Computed values

Formula & Symmetry & System & Functional & Remark & Result & experiment \\
\hline
Ni6ZnPb & P-6m2 & - & DFT-r2SCAN & - & density 10.54 g/cm³; mean distance to the nearest neighbour 2.503 Å; lattice constant a 5.231 Å; lattice constant c 4.155 Å; mean distance from the Pb site to its 12 nearest neighbours 2.627 Å & - \\
ScTlS$_2$ & R$\bar{3}$m & - & DFT-PBEsol & - & density 5.849 g/cm³; mean distance to the nearest neighbour 2.716 Å; lattice constant a 3.740 Å; lattice constant c 22.05 Å; mean distance from the Sc site to its 6 nearest neighbours 2.579 Å & - \\
InC$_4$S$_2$F$_2$ & P$\bar{1}$ & - & rMS-RPBEl & doubtful: it includes the strain energy of another functional's geometry & energy of formation -0.22 eV per atom & - \\
HgN$_3$ & P2$_1$/c & at 0.5 GPa & HSE06+D3 & - & lattice constant a 3.685 Å; lattice constant b 12.49 Å; lattice constant c 6.245 Å; density 5.994 g/cm³; mean distance to the nearest neighbour 1.416 Å; shortest distance from Hg to its first shell of neighbours 2.171 Å & HgN3 (P21/c): a = 3.579 Å (diffraction, on the paper's own axes) \\
ScSiIO6 & P312 & - & WC & - & calculated band gap 1.52 eV & - \\
ordered In$_{0.5}$Ga$_{0.5}$N & P3m1 & - & DFT-PBEsol & - & elastic constant C33 308.4 GPa; elastic constant C44 57.74 GPa; Poisson's ratio (Hill average) 0.302; Vickers hardness (empirical estimate) 10.61 GPa; longitudinal speed of sound in a polycrystal 6.136 km/s; transverse speed of sound in a polycrystal 3.267 km/s & - \\
AgGaSe$_2$ & P4$_2$/m & on the lattice of AuGaSe2 & DFT-HSE06 & - & mean distance to the nearest neighbour 2.453 Å; mean distance from the Ag site to its 2 nearest neighbours 2.497 Å & - \\
In$_2$AlPN$_4$ & Pm & - & DFT (LDA) & doubtful: it includes the strain energy of another functional's geometry & energy of formation -0.72 eV per atom & - \\
AgAlS2 & P42/m & - & DFT-PBEsol & - & hole mass (harmonic mean over directions) 0.793 m_e; shear modulus (Hill average) 5.81 GPa; Young's modulus (Hill average) 14.56 GPa; elastic constant C11 15.66 GPa; elastic constant C12 0.38 GPa & - \\
MgLa$_2$NiIn & P4/mmm & +4.5% shear strain between [110] and [001] & DFT (LDA) & - & density of states within about 0.2 eV of the Fermi level 0.809 states/eV per atom & - \\
ordered Sn$_{0.25}$Ge$_{0.75}$Se$_{0.75}$Te$_{0.25}$ & Pm & +2.25% shear strain between [010] and [100] & DFT (LDA) & doubtful: the gap is so narrow that the bands may be inverted & mean electron mass 0.15 electron masses & - \\
CO$_2$ & P4$_2$/mnm & at 4 GPa & DFT (LDA) & - & calculated smallest direct gap 6.519 eV & - \\
C$_8$H$_8$BrNO$_2$ & P2$_1$ & at 1 GPa & r2SCAN+D3(BJ) & - & volume 9.6 Å³ per atom & C8H8BrNO2 (P21) at ambient pressure: volume = 10.97 Å³/atom (296 K, diffraction) \\
Ca$_3$SnF$_2$ & Cmcm & at 0.5 GPa & DFT-HSE06 & - & longest distance from Sn to its first shell of neighbours 3.488 Å; change in volume -1.117 % & - \\
CaIrO$_3$ & P6$_3$22 & at 6 GPa & DFT-PBEsol & - & volume 12.7 Å³ per atom & CaIrO3 (Cmcm) at ambient pressure: volume = 11.29 Å³/atom (2 K, diffraction) \\
Cu$_2$P$_2$O$_7$ & P2$_1$/c & - & PBEsol+U & - & net moment 0.18 μB per atom & - \\